First-principles data

compound	space group	system	lab value	method	remark	result
ZnSbPO	P4/nmm	pressure: 3 GPa	-	DFT-PBEsol	-	electronic density of states near the Fermi level (within about 0.2 eV) 0.073 states/eV per atom
NbMoS₂Se₂	P3m1	-	-	optB88-vdW	-	electronic density of states near the Fermi level (within about 0.2 eV) 0.477 states/eV per atom
NbVN2	P-6m2	-	-	DFT-r2SCAN	-	electronic density of states near the Fermi level (within about 0.2 eV) 0.124 states/eV per atom
Hf₂InS₃	P-3m1	-	-	DFT (LDA)	-	electronic density of states near the Fermi level (within about 0.2 eV) 0.458 states/eV per atom
fcc cobalt	-	-	Young's modulus 199.7 GPa (β (fcc), 298 K), C11 225 GPa (298 K); Co (P63/mmc): shear modulus 76.3 GPa	DFT-PBEsol	-	electronic density of states near the Fermi level (within about 0.2 eV) 1.142 states/eV per atom; average band velocity magnitude at EF 3.742 10⁵ m/s; spin polarization near the Fermi level -73.82 %; VRH shear modulus G 113.8 GPa; Young's modulus (Voigt–Reuss–Hill average) 294.3 GPa; stiffness matrix element C11 326.2 GPa
MoSi₃C₄	P3m1	applied [11-20]–[1-100] shear of +6.75%	-	GFN1-xTB (tight binding)	-	electronic density of states near the Fermi level (within about 0.2 eV) 0.405 states/eV per atom; strain energy Es 15.08 meV/atom; σ_shear 6.274 GPa
CsCl-type ruthenium aluminide	-	(111) in-plane biaxial strain of -1.5%	-	DFT-PBEsol	-	electronic density of states near the Fermi level (within about 0.2 eV) 0.756 states/eV per atom; average band velocity magnitude at EF 5.782 10⁵ m/s; strain energy Es 8.690 meV/atom; mean biaxial stress (tension positive) -7.046 GPa
NiCuAl₄	P4/mmm	constrained to the PtCuAl₄ lattice	-	DFT-PBE	-	electronic density of states near the Fermi level (within about 0.2 eV) 0.362 states/eV per atom
TaNb₂C₃	Immm	under uniaxial strain of -2.25% in the [001] direction, other dimensions fixed	-	DFT-PBEsol	-	electronic density of states near the Fermi level (within about 0.2 eV) 0.324 states/eV per atom; strain energy Es 11.50 meV/atom; applied uniaxial stress (σ > 0 for tension) -14.99 GPa
Ta₃Ti₂C₅	C2/m	-	-	rev-vdW-DF2	-	electronic density of states near the Fermi level (within about 0.2 eV) 0.310 states/eV per atom
HfTa₂C₃	I4/mmm	[100] axis strained uniaxially by +1.6%	-	DFT-PBEsol	-	electronic density of states near the Fermi level (within about 0.2 eV) 0.289 states/eV per atom; strain energy Es 4.130 meV/atom; applied uniaxial stress (σ > 0 for tension) 7.277 GPa
ordered Sn₀.₁₂₅Si₀.₃₇₅Ge₀.₅	P3m1	-	-	DFT-PBEsol	doubtful	electronic density of states near the Fermi level (within about 0.2 eV) 0.044 states/eV per atom
TaWC₂	R-3m	-	-	DFT-PBEsol	-	electronic density of states near the Fermi level (within about 0.2 eV) 0.389 states/eV per atom; average band velocity magnitude at EF 7.215 10⁵ m/s
Ru₃HgC	Pm-3m	constrained to the Fe₃HgC lattice	-	DFT-PBE	-	electronic density of states near the Fermi level (within about 0.2 eV) 1.111 states/eV per atom
IrCo₂NiSi₄	Pm	-	-	DFT (LDA)	-	electronic density of states near the Fermi level (within about 0.2 eV) 0.403 states/eV per atom
L12 TaCo₃	-	(110) in-plane biaxial strain of +1.5%	-	BLYP	-	electronic density of states near the Fermi level (within about 0.2 eV) 1.073 states/eV per atom; average band velocity magnitude at EF 2.385 10⁵ m/s; strain energy Es 7.451 meV/atom; mean biaxial stress (tension positive) 6.165 GPa
AuAl	Pm-3m	-	-	r2SCAN+D3(BJ)	-	electronic density of states near the Fermi level (within about 0.2 eV) 0.299 states/eV per atom; average band velocity magnitude at EF 11.73 10⁵ m/s; ΔE relative to Cmmm 19.43 meV/atom
AlGeSiO6	P2	-1.6% biaxial strain in the (001) plane	-	DFT-PBEsol	-	electronic density of states near the Fermi level (within about 0.2 eV) 0.761 states/eV per atom
rhombohedral bismuth	-	applied [0001]–[11-20] shear of +3%	-	DFT-PBE	doubtful: the average over energy may be far from the value at the Fermi level itself, and can even change the other way	electronic density of states near the Fermi level (within about 0.2 eV) 0.085 states/eV per atom
CuPd₂AuSn₂	P-3m1	pressure: 7.5 GPa	-	DFT-PBE	-	electronic density of states near the Fermi level (within about 0.2 eV) 0.260 states/eV per atom
LiAc₄HgGe₂	R-3m	-	-	optB86b-vdW	-	electronic density of states near the Fermi level (within about 0.2 eV) 0.981 states/eV per atom
FeCo₃	P4/mmm	(100) in-plane biaxial strain of +1%	-	DFT-PBE	-	electronic density of states near the Fermi level (within about 0.2 eV) 1.066 states/eV per atom; average band velocity magnitude at EF 3.060 10⁵ m/s; spin polarization near the Fermi level -67.88 %; maximum spin magnetic moment on a single atom 2.615 μB; strain energy Es 2.287 meV/atom; mean biaxial stress (tension positive) 3.632 GPa
SrMg₃	P6₃/mmc	(0001) in-plane biaxial strain of +2.25%	-	DFT-r2SCAN	-	electronic density of states near the Fermi level (within about 0.2 eV) 0.632 states/eV per atom; mean biaxial stress (tension positive) 0.877 GPa
WPt₂Te₆	C2/m	-	-	DFT (LDA)	-	electronic density of states near the Fermi level (within about 0.2 eV) 0.643 states/eV per atom